First-principles data

| compound | symmetry | case | method | remark | result | experiment |
|---|---|---|---|---|---|---|
| MoRh | P4/mmm, no. 123 | - | r2SCAN meta-GGA | - | density of states within about 0.2 eV of the Fermi level 0.489 states/eV per atom; mean Fermi velocity 7.598 10⁵ m/s | - |
| SnBi4S7 | P-3m1 | +2.4% uniaxial strain along [11-20], other dimensions held | HSE06 hybrid DFT | - | calculated smallest direct gap 1.170 eV | - |
| CaCu₂S₂Se₂Si | Fmm2, no. 42 | - | PET-OMAD-S (machine-learned potential) | - | shear modulus (Hill average) 19.74 GPa; Young's modulus (Hill average) 53.54 GPa; Poisson's ratio (Hill average) 0.356; longitudinal speed of sound in a polycrystal 4.572 km/s; transverse speed of sound in a polycrystal 2.161 km/s; elastic Debye temperature 264.6 K | - |
| CuInS₃Sr | Cmcm, no. 63 | - | DFT-LDA | - | electron effective mass 0.19 m_e | - |
| Cs2HfF6 | Fm-3m | - | DD-r2SCANH | - | calculated smallest direct gap 12.95 eV | - |
| cesium hexabromotungstate(V) (CsWBr₆) | R3̄m, no. 166 | (0001) in-plane biaxial strain of +3% | r2SCAN meta-GGA | - | lattice constant a 10.55 Å; lattice constant c 9.148 Å; density 4.497 g/cm³; mean distance to the nearest neighbour 2.651 Å; shortest distance from W to its first shell of neighbours 2.495 Å; longest distance from W to its first shell of neighbours 2.495 Å | - |
| Al₂GaInP₂Sb₂ | P2, no. 3 | (001) in-plane biaxial strain of -1.2% | HSE06 hybrid DFT | - | calculated band gap 0.99 eV | - |
| Al₂BGa₂Sb₅ | R3m, no. 160 | - | r2SCAN meta-GGA | - | formation energy -0.03 eV/atom | - |
| ZrPtCu2 | P4/mmm | - | DFT (PBEsol) | doubtful | mean Fermi velocity 2.694 10⁵ m/s | - |
| Fr2TlInBr6 | Fm-3m | - | PET-MAD-S 1.6+D3(BJ) (machine-learned potential) | - | bulk modulus 21 GPa | - |
| cubic zirconium monocarbide | - | - | AM05 | - | volume 12.7 Å³/atom | volume 12.98 Å³/atom (298 K, diffraction) |
| Cd₂SeTe₂Zn | I4̄m2, no. 119 | - | TASK | - | electron effective mass 0.14 m_e | - |
| HfPtS₄ | P3̄m1, no. 164 | +2% biaxial strain parallel to (0001), zero out-of-plane strain | DFT-LDA | - | energy relative to the unstrained cell 10.11 meV/atom; mean in-plane stress, positive in tension 4.067 GPa | - |
| Mg2ZnCdTi2O8 | Imm2 | - | SevenNet-l3i5 (machine-learned potential) | without LO-TO splitting | highest zone-center phonon 694 cm-1 | - |
| zirconium(IV) chloride (ZrCl₄) | I4̄2m, no. 121 | P = 2 GPa | HSE06+D3 | - | lowest optical phonon at the zone centre (negative if imaginary) 82.25 cm⁻¹ | - |
| AlN₆Sc₅ | Pmmm, no. 47 | - | AM05 | doubtful: the gap is so narrow that the bands may be crossed or inverted | calculated smallest direct gap 0.084 eV | - |